Simulation summary

Sr$_2$TiSnO$_6$ (space group Pmm2, #25) was studied in SevenNet-l3i5 (machine-learned potential), where its formation enthalpy equals -2.66 eV/atom.

Within revTPSS, cuprous telluride (space group I4$_1$/amd, #141) (remark: doubtful) is found to have a D(E) averaged from about 0.2 eV below to about 0.2 eV above E$_F$ of 0.037 states/eV per atom.

Measurements on unstrained GeO2 (P42/mnm) find a volume of 9.23 Å³/atom (diffraction). Within LAK, rutile germanium oxide (ε$_{biax}$ = -3% in the (001) plane) is found to have a cell volume per atom of 9.2 Å3/atom.

Within r2SCAN, Pd$_5$CuSn$_6$ (space group P-3m1, #164) (using the Au$_5$CuSn$_6$ cell parameters) is found to have a D(E) averaged from about 0.4 eV below to about 0.4 eV above E$_F$ of 0.478 states/eV per atom.

Within EAM (force field), Ta$_2$MoCo$_9$ (space group R-3m, #166) is found to have a wavenumber of the lowest-lying optical phonon at the Brillouin zone centre (negative if imaginary) of 79.26 cm⁻¹.

dimolybdenum carbide (space group Pbcn, #60) (ε$_{biax}$ = +0.5% in the (001) plane) was studied in MACE-MPA-0 (machine-learned potential), where its cell volume per atom equals 12.5 Å3/atom.

Within HSE06@PBE, NaBiSeTe (space group P3m1) is found to have a calculated direct band gap of 1.114 eV.

L12 Ni$_3$Pt was studied in SevenNet-l3i5 (machine-learned potential), where its G$_{Hill}$ equals 76.64 GPa, its polycrystalline Young's modulus (Hill) equals 205.2 GPa, its single-crystal elastic constant C11 equals 279.5 GPa, its single-crystal elastic constant C12 equals 178.8 GPa, its single-crystal elastic constant C44 equals 101.6 GPa and its ν (Hill average) equals 0.339.

AlIn2GaAs4 (space group P-42m) (-0.8% uniaxial strain along [001]) was studied in r2SCAN, where its a equals 5.891 Å, its unit cell dimension c equals 5.864 Å, its crystal density equals 5.108 g/cc, its average distance from each atom to its closest neighbor equals 2.512 Å, its distance from aluminum to the closest atom in its first coordination shell equals 2.476 Å and its longest Al bond length in the first coordination shell equals 2.476 Å.

LaYSc$_2$O$_6$ (space group P4/mmm, #123) was studied in PBE, where its directionally averaged hole effective mass (harmonic mean) equals 0.721 m_0.

HfZrCl$_8$ (space group P2, #3) (under biaxial strain of +1.5% in the (001) plane, other dimensions fixed) was studied in r2SCAN+D3(BJ), where its average distance from each atom to its closest neighbor equals 2.384 Å, its distance from hafnium to the closest atom in its first coordination shell equals 2.302 Å and its longest Hf bond length in the first coordination shell equals 2.638 Å.

Pt$_3$PdGeSi$_3$ (space group Pm, #6) (at p = 16 GPa) was studied in PET-OMat-S (machine-learned potential), where its cell volume per atom equals 14.4 Å3/atom.

In experiments on unstrained GaP0.5As0.5 (alloy, F-43m), the band gap is 2.05 eV. Within HSE06@PBE, CuPt-ordered Ga$_2$PAs (space group R3m, #160) (ε$_{biax}$ = +1.5% in the (0001) plane) is found to have a calculated E$_{gap}$ of 1.25 eV.

W$_3$Mo (space group P2/m, #10) (sheared by +3% between the [001] and [010] axes) was studied in PBEsol, where its elastic strain energy equals 6.729 meV per atom and its shear stress equals 4.402 GPa.

Within MACE-MPA-0 (machine-learned potential), BaAu$_5$ (space group P6/mmm, #191) is found to have a formation enthalpy of -0.44 eV/atom.

Within PBEsol, CsLaSn$_2$S$_6$ (space group P4/mmm, #123) is found to have a cell volume per atom of 24.8 Å3/atom.

Cd$_5$ZnS$_5$Se (space group P2, #3) (+3% axial strain along [001] at fixed cross-section) was studied in PBEsol, where its directionally averaged hole effective mass (harmonic mean) equals 0.276 m_0, its elastic strain energy equals 4.862 meV per atom and its uniaxial normal stress (compression negative) equals 2.399 GPa.

Ni$_2$MnHg (space group Fm-3m, #225) was studied in r2SCAN, where its D(E) averaged from about 0.2 eV below to about 0.2 eV above E$_F$ equals 0.366 states/eV per atom, its Fermi velocity averaged over the Fermi surface equals 6.248 10⁵ m/s, its spin polarisation in the vicinity of the Fermi level equals -8.42 % and its largest single-site spin moment (m$_{max}$) equals 3.959 μB.

Within PBEsol, SnNb$_2$CGe$_2$ (space group I-4m2, #119) (remark: doubtful: it relaxed to a cell whose proportions differ from the given one's by over 8%) is found to have a formation enthalpy of 0.23 eV/atom.

HfZr$_3$O$_8$ (space group P-4m2, #115) was studied in PBE, where its formation enthalpy equals -3.44 eV/atom.

Within PBE, ReAg (space group Cmmm, #65) is found to have a D(E) averaged from about 0.2 eV below to about 0.2 eV above E$_F$ of 0.775 states/eV per atom and a Fermi velocity averaged over the Fermi surface of 5.701 10⁵ m/s.

Measurements on ZrO2 (phase not stated) find a formation enthalpy of -1100 kJ/mol, or -3.8 eV/atom (298 K). rutile-type ZrO2 (space group P42/mnm) was studied in SevenNet-0 (machine-learned potential), where its formation enthalpy equals -3.33 eV/atom.

La$_2$RuAlO$_6$ (space group I4/m, #87) (ε$_{biax}$ = -1% in the (001) plane) was studied in LDA, where its magnetic moment equals 0.10 Bohr magnetons per atom.

ScAlN2 (space group P3m1) was studied in SevenNet-l3i5 (machine-learned potential), where its G$_{Hill}$ equals 60.88 GPa, its polycrystalline Young's modulus (Hill) equals 161.3 GPa, its single-crystal elastic constant C11 equals 260.1 GPa, its single-crystal elastic constant C12 equals 114.9 GPa, its single-crystal elastic constant C13 equals 113.1 GPa and its single-crystal elastic constant C33 equals 195.2 GPa.

Within PBE, B$_2$NP (space group R3m, #160) is found to have a cell volume per atom of 8.9 Å3/atom.

YZnGaO4 (space group R3m) (+1.6% biaxial strain in the (10-10) plane, other dimensions held) was studied in PBEsol, where its calculated E$_{gap}$ equals 2.20 eV.

strontium hafnium sulfide (space group P3m1, #156) was studied in r2SCAN, where its electron effective mass equals 0.86 m_0.

Pb$_3$Se$_2$Te (space group P-3m1, #164) (ε$_{biax}$ = +0.75% in the (0001) plane) was studied in PBEsol (remark: without LO-TO splitting), where its highest phonon wavenumber at q = 0 (without LO–TO splitting) equals 140 cm⁻¹.

Within HSE03, Cr$_2$Cl$_3$I$_3$ (space group Amm2, #38) (using the Ti$_2$Cl$_3$I$_3$ cell parameters) is found to have a calculated E$_{gap}$ of 1.62 eV.

Within LDA, WMo$_3$N$_4$ (space group P-3m1, #164) is found to have an a of 2.821 Å, a unit cell dimension c of 11.28 Å, a crystal density of 11.28 g/cc and an average distance from each atom to its closest neighbor of 2.149 Å.

ZrNbCN (space group R3m, #160) was studied in PBEsol, where its in-plane ρλ product equals 8.161 10⁻¹⁶ Ω m² and its out-of-plane (c-axis) ρλ product equals 12.82 10⁻¹⁶ Ω m².

W$_2$Se$_3$Te (space group P2$_1$/m, #11) was studied in PBE+D3(BJ), where its directionally averaged hole effective mass (harmonic mean) equals 0.975 m_0 and its energy relative to the ordered Pmn21 structure equals 0.813 meV per atom.